We ran DFT (LDA) on PbMgS2 [No. 160] and found that its calculated smallest direct gap is 1.586 eV. We ran PET-MAD-S 1.6 (machine-learned potential) on In2AsSb [No. 115] and found that its volume is 25.3 Å³ per atom. We ran DFT-r2SCAN on a free-standing 2D crystal of ZrSeTe and found that its lattice constant a is 3.828 Å, its mean distance to the nearest neighbour is 2.784 Å and its height between the outermost atoms is 3.504 Å. When WMoP2Cl2 [No. 187] is calculated with PBE+D3(BJ), the volume is 16.8 Å³ per atom. We ran PET-OMat-S (machine-learned potential) on HgMg3S2Se2 [Cmm2] (remark: without LO-TO splitting) and found that its top optical phonon is 318 cm⁻¹. When TaVO5 [No. 10] (under an applied pressure of 15 GPa) is calculated with BLYP, the hole mass (harmonic mean over directions) is 2.221 m_e. We ran DFT (LDA) on Al4PAs2Sb [Pm] (+2.4% uniaxial strain along [001], other dimensions held) and found that its mean electron mass is 0.24 electron masses. We ran DFT (LDA) on Sn5S3Te2 [No. 139] and found that its energy of formation is -0.37 eV per atom. When CdAl4O7 [No. 15] (-1.2% uniaxial strain parallel to [100]) is calculated with DFT-r2SCAN, the calculated smallest direct gap is 3.770 eV. When a free-standing 2D crystal of WSeTe (in-plane strain: +4.8%, biaxial) is calculated with DFT-r2SCAN, the calculated band gap is 0.66 eV. We ran SevenNet-0 (machine-learned potential) on In3PAs2 [No. 44] and found that its bulk modulus is 46 GPa. When Ga2AlP3 [No. 156] (ε_biax = +1.2% in the (0001) plane) is calculated with PBE+D4, the energy relative to the unstrained cell is 3.505 meV/atom and the mean in-plane stress, positive in tension is 2.273 GPa. We ran DFT-r2SCAN on α-germanium telluride and found that its calculated band gap is 0.59 eV. Experiment gives it a band gap of 0.6 eV (distorted rock salt). When cubic perovskite strontium zirconate is calculated with PET-MAD-S 1.6+D3(BJ) (machine-learned potential), the volume is 14.1 Å³ per atom. When SrZrO3 (Pnma) is measured, the volume is 13.79 Å³/atom (diffraction). We ran DFT-PBEsol on InSbNAs [No. 156] (lattice fixed to that of InGaNAs) and found that its calculated band gap is 0.00 eV. When LaBi2FeO6 [No. 146] is calculated with PET-OMat-S (machine-learned potential), the elastic constant C11 is 137.0 GPa, the elastic constant C12 is 114.6 GPa, the elastic constant C13 is 50.36 GPa, the elastic constant C33 is 99.17 GPa and the elastic constant C44 is 23.91 GPa. When a free-standing 2D crystal of Mo3S5Te (in-plane strain: +0.5%, biaxial) is calculated with HSE06@PBE, the calculated smallest direct gap is 2.147 eV. We ran DFT-PBE on T2-MgAl2C2 [No. 164] and found that its energy of formation is -0.12 eV per atom. When BaCaW2O8 [No. 82] (under an applied pressure of 10 GPa) is calculated with PET-OMat-S (machine-learned potential), the volume is 13.8 Å³ per atom. We ran optB88-vdW on SrVAs2 [No. 139] (remark: doubtful) and found that its density of states within about 0.2 eV of the Fermi level is 0.636 states/eV per atom. When CdHgSSe [No. 160] (+2.4% uniaxial strain parallel to [0001]) is calculated with LAK, the calculated band gap is 0.31 eV. We ran DFT-PBEsol on Sc4InN5 [No. 12] and found that its volume is 11.4 Å³ per atom. When Ba2LaSbO6 [No. 148] (+2% biaxial strain parallel to (0001), zero out-of-plane strain) is calculated with DFT (LDA), the energy relative to the unstrained cell is 11.41 meV/atom and the mean in-plane stress, positive in tension is 5.916 GPa. We ran DFT-PBEsol on NiAs-type BeTe [P63/mmc] and found that its density of states within about 0.2 eV of the Fermi level is 0.152 states/eV per atom, its mean Fermi velocity is 5.895 10⁵ m/s, its shear modulus (Hill average) is 22.80 GPa, its Young's modulus (Hill average) is 62.07 GPa and its energy relative to the wurtzite structure is 417.4 meV/atom.